Computed values

normal spinel Zn2SnO4 was studied in DFT-PBE, where its cell volume per atom equals 12 A^3/atom. Within PBE+U, orthorhombic CdMnNb2O7 in Ima2 is found to have a net spin moment of 0.0 μB/atom. trigonal TaNb3Mo2 in P-3m1 (under +1.5% shear between [0001] and [1-100]) was studied in PET-MAD-S 1.6 (machine-learned potential), where its elastic strain energy equals 0.703 meV/atom and its shear stress equals 0.874 GPa. Within DFT-PBEsol, orthorhombic ZnSnPSb in Pmm2 is found to have a cell volume per atom of 26 A^3/atom. Within DFT-PBEsol, SnSrTi2O6 in Fm-3m is found to have an electron band mass of 0.58 m_e. Within DFT-PBEsol, trigonal TiSiC2 in P3m1 (remark: doubtful) is found to have an electron band mass of 0.76 m_e. Within PET-MAD-S 1.6+D3(BJ) (machine-learned potential), a freestanding sheet of NbWReS6 (εyy = +1%, other strain components zero, y in-plane and ⊥ shortest lattice vector) is found to have an elastic strain energy of 1.187 meV/atom and a σ2D (uniaxial, tensile positive) of 1.226 N/m. Within r²SCAN+D3(BJ), monoclinic NbWMoS6 in Cm (+1.5% equibiaxial strain in (010)) is found to have a mean density of states in a window of roughly ±0.2 eV centred on EF of 0.299 states/eV per atom, an elastic strain energy of 3.129 meV/atom and a half-trace of the in-plane stress tensor (compression negative) of 2.005 GPa. orthorhombic BaNiSTe in Pmm2 was studied in DFT-r2SCAN, where its calculated band-gap energy equals 0.0 eV. KCl was studied in SevenNet-0 (machine-learned potential), where its bulk modulus equals 13 GPa. Experimentally, it has a bulk modulus of 19.7 GPa (4.2 K). Within DFT-PBEsol, rhombohedral Ni4GeSi3 in R3 is found to have a mean density of states in a window of roughly ±0.2 eV centred on EF of 0.352 states/eV per atom. tetragonal SnF4 in I4/mmm (+0.8% equibiaxial strain in (001)) was studied in rev-vdW-DF2, where its cell volume per atom equals 14 A^3/atom. Measurements on unstrained SnF4 (I4/mmm) find a volume of 13.01 Å³/atom (diffraction). Within DFT (LDA), ZnO in F-43m (+3% biaxial strain in the (111) plane, other dimensions held) (remark: without LO-TO splitting) is found to have an ω_max(Γ) of 362 1/cm. Experiment gives unstrained ZnO (P63mc) a highest zone-centre phonon of 551.7 cm⁻¹ (single crystal, 10 K, inelastic neutron scattering). A sheet of CdMgCl4 was studied in PBE+D3(BJ), where its calculated smallest valence-to-conduction band gap at the same k-point equals 4.231 eV. Within MACE-MPA-0 (machine-learned potential), tetragonal SrPbO2 in P4/mmm is found to have a formation energy from the elements of -2.0 eV per atom. Within DFT-r2SCAN, tetragonal LaAgSb2 in P4/nmm (+2.4% equibiaxial strain in (100)) is found to have a cell volume per atom of 28 A^3/atom.